Computed values

When cubic GaB3P4 (P-43m) is calculated with rSCAN, the electron effective mass is 0.26 m_e.
When trigonal Sc2Ge2Te5 (P-3m1) (-3.6% [0001] uniaxial strain) is calculated with rev-vdW-DF2, the calculated smallest direct gap is 0.598 eV.
When rhombohedral Al2PSb (R3m) (P = 2 GPa) is calculated with DFT (PBE), the change in volume is -3.003 %.
We ran GW (G₀W₀@PBE) on rhombohedral MoSeTe (R3m) (applied [1-100]–[11-20] shear of +4.5%) and found that its calculated smallest direct gap is 1.561 eV.
When orthorhombic BaPdS2 (Imma) is calculated with DFT (PBEsol), the calculated smallest direct gap is 0.594 eV.
When trigonal MgCd2ZnO4 (P3m1) ((0001) plane strained biaxially by -1.5%) is calculated with HSEsol, the calculated band gap is 1.3 eV.
When tetragonal Ti2PdZn (P4/mmm) is calculated with rSCAN, the density of states within about 0.2 eV of the Fermi level is 1.005 states/eV per atom and the mean Fermi velocity is 2.796 10⁵ m/s.
We ran rev-vdW-DF2 on orthorhombic silver sulfide (Cmce) (remark: doubtful: it includes the strain energy of another functional's geometry) and found that its formation energy is -0.1 eV/atom. In experiments on Ag2S (alpha orthorhombic, P21/c), the formation enthalpy is -32.59 kJ/mol.
When monoclinic W3MoSi8 (C2/m) ((001) plane strained biaxially by +3%) is calculated with MACE-MPA-0 (machine-learned potential), the energy relative to the unstrained cell is 42.46 meV/atom and the mean in-plane stress, positive in tension is 15.85 GPa.
When ThGa2 (P6/mmm) (+1.5% biaxial strain in the (0001) plane, other dimensions held) is calculated with PET-OMat-S (machine-learned potential), the lowest optical phonon at the zone centre (negative if imaginary) is 37.18 cm⁻¹.
When monoclinic GeSi2 (Cm) is calculated with DFT-LDA (remark: doubtful), the electron effective mass is 0.28 m_e.
When tetragonal W2CoAl5 (P4/mmm) is calculated with revPBE, the magnetic moment is 0.2 μB/atom.
We ran DFT (PBEsol) on tetragonal lanthanum copper oxysulfide (P4/nmm) and found that its lowest optical phonon at the zone centre (negative if imaginary) is 69.54 cm⁻¹, its mean electronic relative permittivity is 7.603 and its long-wavelength refractive index (mean over directions) is 2.757.
We ran HSE06 hybrid DFT on In8P3As5 (Pm) (-1% biaxial strain in the (001) plane) and found that its calculated band gap is 0.8 eV.
We ran DFT (PBE) on tetragonal BST50 (P4/mmm) (+2% [110] uniaxial strain) (remark: doubtful) and found that its hole mass (harmonic mean over directions) is 1.201 m_e.
When trigonal Pb3Si5C4 (P3m1) (P = 8 GPa) is calculated with DFT (PBEsol), the lattice constant a is 3.268 Å, the lattice constant c is 20.37 Å, the density is 7.139 g/cm³, the mean distance to the nearest neighbour is 2.031 Å, the shortest distance from C to its first shell of neighbours is 1.619 Å and the longest distance from C to its first shell of neighbours is 1.823 Å.
When tetragonal CrFeHgZn (P4mm) (P = 8 GPa) is calculated with DFT (PBE) (remark: not the ground state), the magnetic moment is 1.3 μB/atom.
We ran revTPSS on ferrite (iron) ((001) plane strained biaxially by +2%) and found that its volume is 11 Å³/atom. As measured, unstrained Fe (Im-3m) has a volume of 11.73 Å³/atom (diffraction).
We ran DFT (PBEsol) on cubic strontium hafnate (remark: doubtful) and found that its hole mass (harmonic mean over directions) is 1.209 m_e.
When tetragonal aluminum arsenate (I-4) is calculated with DFT-LDA, the shear modulus (Hill average) is 17.11 GPa, the Young's modulus (Hill average) is 41.39 GPa, the elastic constant C11 is 53.77 GPa, the elastic constant C12 is -7.94 GPa and the elastic constant C13 is 20.72 GPa.
We ran DFT (PBEsol) on NaCl-type tin selenide (+1.5% strain along the [001] axis, no transverse cell relaxation) and found that its mean distance to the nearest neighbour is 2.969 Å, its shortest distance from Sn to its first shell of neighbours is 2.969 Å and its longest distance from Sn to its first shell of neighbours is 3.013 Å.
We ran DFT (PBEsol) on monoclinic ZnNiO2 (C2/m) (remark: not the ground state) and found that its volume is 9 Å³/atom.
When rock-salt lutetium monotelluride (Fm-3m) is calculated with r2SCAN+D4, the volume is 27 Å³/atom. In the lab, it shows a volume of 26.48 Å³/atom (diffraction).
When tetragonal ZrTiCo2P2 (P-4m2) is calculated with DFT (PBEsol) (remark: doubtful), the electron effective mass is 1.90 m_e.
When MnFeCo2Ni4 (Pmm2) is calculated with DFT (PBE), the lattice constant a is 3.553 Å, the lattice constant b is 3.565 Å, the lattice constant c is 7.103 Å, the density is 8.555 g/cm³, the mean distance to the nearest neighbour is 2.490 Å and the shortest distance from Fe to its first shell of neighbours is 2.469 Å.
We ran DFT-LDA on Pb2GeSi5 (Cm) and found that its shear modulus (Hill average) is 43.20 GPa and its Young's modulus (Hill average) is 107.7 GPa.
When SnPb3Se2Te2 (C2/m) is calculated with r2SCAN meta-GGA, the density is 7.611 g/cm³, the mean distance to the nearest neighbour is 3.109 Å, the lattice constant a is 14.84 Å, the lattice constant b is 4.466 Å, the lattice constant c is 7.706 Å and the β of the conventional cell is 99.86 °.
We ran WC on tetragonal Fe3PtNi4 (P4/mmm) (+1% [001] uniaxial strain) and found that its magnetic moment is 1.4 μB/atom.
When tetragonal CsWN2F (P4/mmm) is calculated with r2SCAN meta-GGA, the volume is 15 Å³/atom.
When L12 TiCo3 (Pm-3m) ((110) plane strained biaxially by -1%) is calculated with MEAM (force field), the energy relative to the unstrained cell is 2.609 meV/atom and the mean in-plane stress, positive in tension is -3.605 GPa.
We ran PBE+D3 on trigonal InGaNAs (P3m1) (under biaxial strain of +2.4% in the (0001) plane, other dimensions fixed) and found that its density of states within about 0.2 eV of the Fermi level is 0.300 states/eV per atom and its mean Fermi velocity is 4.030 10⁵ m/s.
We ran DFT-LDA on cubic MnCd2Al (Fm-3m) and found that its density of states within about 0.2 eV of the Fermi level is 0.676 states/eV per atom, its mean Fermi velocity is 3.964 10⁵ m/s, its spin polarisation near the Fermi level is -56.61 % and its largest spin moment on one atom is 3.406 μB.